Simulation summary

We ran GGA-PBEsol on Hf3Nb3Ir2 (Pmm2) (remark: without LO-TO splitting) and found that its highest phonon wavenumber at q = 0 (without LO–TO splitting) is 285 cm^-1.
We ran SevenNet-l3i5 (machine-learned potential) on Zr5FeZn4 (P4/mmm) (remark: doubtful: it relaxed to a cell whose proportions differ from the given one's by over 8%) and found that its C11 is 146.8 GPa, its C12 is 107.7 GPa, its C13 is 110.8 GPa, its C33 is 133.6 GPa and its C44 is -82.55 GPa.
When Pd3NiSn2Sb6 (R-3) (+1.5% equibiaxial strain in (10-10), other strain components zero) is calculated with PET-MAD-S 1.6 (machine-learned potential), the strain energy is 5.965 meV atom⁻¹ and the mean biaxial stress (tension positive) is 2.734 GPa.
When wurtzite CdS (+1.5% shear deformation between [0001] and [11-20]) is calculated with Stillinger-Weber (force field), the strain energy is 0.685 meV atom⁻¹ and the shear stress σ_s is 0.605 GPa.
When MgTe (F-43m) (-1.5% [111] uniaxial strain) is calculated with PET-MAD-S 1.6 (machine-learned potential), the strain energy is 1.069 meV atom⁻¹ and the stress along the uniaxial loading direction (positive for tension) is -0.689 GPa.
When Ba2CuO3 (Immm) ((001) biaxial strain, ε = -1.6%) is calculated with GGA-PBEsol, the density of states N(E) averaged over approximately E_F ± 0.2 eV is 0.118 states/eV per atom, the strain energy is 4.757 meV atom⁻¹ and the mean biaxial stress (tension positive) is -2.751 GPa.
We ran HSE on chalcopyrite CuBSe2 (I-42d) (+0.5% biaxial strain in the (100) plane) and found that its lowest photon energy hν with α ≥ 10 μm⁻¹ is 3.623 eV, its R(589 nm) is 23.09 %, its 589 nm refractive index is 2.850, its extinction coefficient at 589 nm is 0.000, its 193 nm refractive index is 2.076 and its extinction coefficient at 193 nm is 1.794.
We ran HSE on Cs2UO4 (I4/mmm) ((001) biaxial strain, ε = +0.75%) and found that its computed direct gap E_g,dir is 3.814 eV.
When C14H12O8S4 (P-1) (-1% [001] uniaxial strain) is calculated with r2SCAN+D4, the volume is 11.1 A^3/atom. In experiments on unstrained C14H12O8S4 (P-1), the volume is 11.43 Å³/atom (100 K, diffraction).
We ran r²SCAN on MgMn2O4 (Cmcm) and found that its magnetic moment per atom is 1.14 μB/atom. As measured, MgMn2O4 (phase not stated) has a saturation moment per atom of 0.029 μB (4.2 K, approximate).
We ran rev-vdW-DF2 on Sc2Si4O11 (P-1) (under 6 GPa) and found that its volume is 13.0 A^3/atom.
We ran PET-OMat-S (machine-learned potential) on TaCu2In (P4/mmm) and found that its volume is 15.9 A^3/atom.